Simulation summary

With GGA-PBEsol, we obtain for tetragonal CoAuSn4 (space group #123) an enthalpy of formation of -0.1 eV per atom.
With GGA-PBEsol, we obtain for rhombohedral ZrCdNAs (space group #166) an electronic DOS in a window of about ±0.2 eV centered on the Fermi energy of 0.188 states/eV per atom.
With GGA-PBEsol, we obtain for tetragonal Zn2GeSiAs4 (space group #82) a cell volume per atom of 22 A^3/atom.
Calculations on SrLi2SiTe4 (space group I222) with LDA (remark: doubtful: it includes the strain energy of another functional's geometry) yield an enthalpy of formation of -0.8 eV per atom.
Calculations on monoclinic Cs2CaCd2S4 (space group #12) (+2.4% uniaxial strain along [100]) with r²SCAN yield a softest optical mode frequency at q = 0 (negative if unstable) of 40.29 1/cm, a mean high-frequency relative permittivity of 4.214 and a directionally averaged long-wavelength refractive index of 2.053.
With GGA-PBEsol, we obtain for rhombohedral InBAl3N5 (space group #160) (remark: doubtful) a mean high-frequency relative permittivity of 5.521 and a directionally averaged long-wavelength refractive index of 2.350.
Calculations on monoclinic Y3Lu5O4 (space group #5) with HSE yield a theoretical Eg of 0.0 eV.
Calculations on tetragonal Ca3PbS4 (space group #123) (at 2 GPa) with LDA (remark: doubtful) yield a mean high-frequency relative permittivity of 8.111 and a directionally averaged long-wavelength refractive index of 2.848.
With r²SCAN, we obtain for tetragonal TiRhAl2 (space group #123) an elastic tensor component C13 of 124.1 GPa, an elastic tensor component C33 of 184.0 GPa, an elastic tensor component C44 of 123.7 GPa, an isotropic Poisson ratio (VRH) of 0.266, a polycrystalline P-wave velocity of 6.763 km/s and a transverse acoustic velocity vT in polycrystalline form of 3.819 km/s.
Experimentally, GaTaO4 (P2/c) has a band gap of 4.61 eV (powder, diffuse reflectance). Calculations on orthorhombic GaTaO4 (space group #65) with HSE yield a theoretical Eg of 3.6 eV.
Experiment gives Sr2TiO4 (I4/mmm) a static permittivity of 37 (ceramic, microwave frequency). Calculations on Ruddlesden-Popper Sr2TiO4 with GGA-PBEsol yield an εs of 63.
With r²SCAN, we obtain for hexagonal TiLi2 (space group #191) a cell volume per atom of 17 A^3/atom.
With HSE03, we obtain for Hf4N (space group Pm-3m) an electronic DOS in a window of about ±0.2 eV centered on the Fermi energy of 0.825 states/eV per atom.
With PBE0-1/3, we obtain for tetragonal Hf3ZrO8 (space group #115) (-2.25% biaxial strain in the (100) plane, other dimensions held) a theoretical lowest direct bandgap of 7.626 eV.
Calculations on Na2BaSnBr6 (space group R3) with rev-vdW-DF2 (remark: doubtful: it includes the strain energy of another functional's geometry) yield an enthalpy of formation of -1.7 eV per atom.
Calculations on cubic Mg3SnO (space group #221) with GGA-PBEsol yield a cell volume per atom of 16 A^3/atom.
Calculations on β-Mg2Si (-1.5% biaxial strain in the (110) plane) with PET-OMAD-S (machine-learned potential) yield a total energy per atom referenced to zero strain of 3.601 meV/atom and a ⟨σ∥⟩ (tension positive) of -1.884 GPa.
Calculations on tetragonal TaPd2Al (space group #123) with r²SCAN yield a cell volume per atom of 15 A^3/atom.
When ZnSe (F-43m) at ambient pressure is measured, a = 5.67 Å (298 K) and the density is 5.27 g/cm³ (Irtran 4). Calculations on zincblende ZnSe (space group #216) (at 0.5 GPa) with r²SCAN yield a unit-cell parameter a of 5.651 Å, a density of 5.312 g/cm³, an average nearest-neighbour interatomic distance of 2.447 Å, a shortest Se–neighbor distance in the first coordination shell of 2.447 Å, a distance from selenium to the furthest atom in its first coordination sphere of 2.447 Å and a volume change of -0.744 %.
Calculations on tetragonal SnIn2GeN4 (space group #121) with r²SCAN yield a density of 6.562 g/cm³, an average nearest-neighbour interatomic distance of 2.019 Å, a unit-cell parameter a of 5.098 Å, a c of 9.291 Å and a ⟨d⟩ from the Sn site to its 4 NNs of 2.369 Å.
Calculations on hexagonal Mn5Ni (space group #189) with MEAM (force field) yield a softest optical mode frequency at q = 0 (negative if unstable) of 127.9 1/cm.
With GGA-PBEsol, we obtain for monoclinic Hg4SSe2Te (space group #10) (remark: doubtful) an electronic DOS in a window of about ±0.2 eV centered on the Fermi energy of 0.495 states/eV per atom.
Calculations on tetragonal ZrVAg (space group #129) with PET-OMAD-S (machine-learned potential) yield a cell volume per atom of 17 A^3/atom.
With r²SCAN, we obtain for orthorhombic NbVB2 (space group #26) an electronic DOS in a window of about ±0.2 eV centered on the Fermi energy of 0.247 states/eV per atom.